We ran r2SCAN on SnGeSi4 (P3m1) (-1.6% uniaxial strain parallel to [0001]) (remark: without LO-TO splitting) and found that its ω_max(Γ) is 502 cm-1.
When CaMg2Cu2 (I4/mmm) is calculated with r2SCAN (remark: without LO-TO splitting), the ω_max(Γ) is 297 cm-1.
We ran r2SCAN on InGa3P3Sb (R3m) (remark: without LO-TO splitting) and found that its ω_max(Γ) is 365 cm-1.
When BaSr2CaPd (P4/mmm) is calculated with AM05 (remark: without LO-TO splitting), the ω_max(Γ) is 172 cm-1.
When HfTiMoAu (P4mm) is calculated with HSE06 (remark: without LO-TO splitting), the ω_max(Γ) is 289 cm-1.
When AgCuCdSnSeS3 (P1) (+3% biaxial strain in the (010) plane, other dimensions held) is calculated with r2SCAN (remark: without LO-TO splitting), the ω_max(Γ) is 291 cm-1.
When Ga3BN3P (P3m1) is calculated with PET-OMat-S (machine-learned potential) (remark: without LO-TO splitting), the ω_max(Γ) is 897 cm-1.
We ran HSE06 on MgNb2Rh3 (P4/mmm) (remark: without LO-TO splitting) and found that its ω_max(Γ) is 301 cm-1.
We ran PBEsol on Hg4CdS5 (R3m) (remark: without LO-TO splitting) and found that its ω_max(Γ) is 286 cm-1.
When BaGa2Te4 (P4/nbm) is calculated with PBEsol (remark: without LO-TO splitting), the ω_max(Γ) is 229 cm-1.
We ran r2SCAN on MgCdGe2P3As (P1) (+4.5% strain along the [010] axis, no transverse cell relaxation) (remark: without LO-TO splitting) and found that its ω_max(Γ) is 354 cm-1.
When BaAlIn3 (I4mm) is calculated with PET-OMAD-S (machine-learned potential) (remark: without LO-TO splitting), the ω_max(Γ) is 273 cm-1.
When In2AlP2Sb (P-3m1) is calculated with PET-MAD-S 1.6 (machine-learned potential) (remark: without LO-TO splitting), the ω_max(Γ) is 272 cm-1.
When Ti6PdCd (Pm-3) is calculated with PBEsol (remark: without LO-TO splitting), the ω_max(Γ) is 292 cm-1.
We ran PET-OMat-S (machine-learned potential) on MgIr3 (Imm2) (3 GPa) (remark: without LO-TO splitting) and found that its ω_max(Γ) is 347 cm-1.
When AgCu5 (P4/mmm) is calculated with BEEF-vdW (remark: without LO-TO splitting), the ω_max(Γ) is 220 cm-1.
We ran r2SCAN on SrFe2SiP (I4mm) (in the CaFe2SiP lattice) (remark: without LO-TO splitting) and found that its ω_max(Γ) is 456 cm-1.
In the lab, GeAs (C2/m) shows a highest zone-centre phonon of 308 cm⁻¹ (single crystal, polarized Raman). We ran PET-OMat-S (machine-learned potential) on tetragonal germanium arsenide (remark: without LO-TO splitting) and found that its ω_max(Γ) is 241 cm-1.
When La2AgAu (Amm2) is calculated with PBEsol (remark: without LO-TO splitting), the ω_max(Γ) is 123 cm-1.
We ran MACE-MPA-0 (machine-learned potential) on Cd2La2CuAgP4 (Cm) (remark: without LO-TO splitting) and found that its ω_max(Γ) is 289 cm-1.
We ran PBEsol on Zn3S2Se (P3m1) (-1.5% (0001) biaxial strain) (remark: without LO-TO splitting) and found that its ω_max(Γ) is 337 cm-1.
We ran PET-MAD-S 1.6 (machine-learned potential) on Ca2LaAgF8 (I4/mmm) (remark: without LO-TO splitting) and found that its ω_max(Γ) is 417 cm-1.
We ran rVV10 on Ti2Sn3S7Se3 (P3m1) (+0.75% uniaxial strain parallel to [11-20]) (remark: without LO-TO splitting) and found that its ω_max(Γ) is 340 cm-1.
We ran rVV10 on HfTi2S6 (P-31m) (remark: without LO-TO splitting) and found that its ω_max(Γ) is 332 cm-1.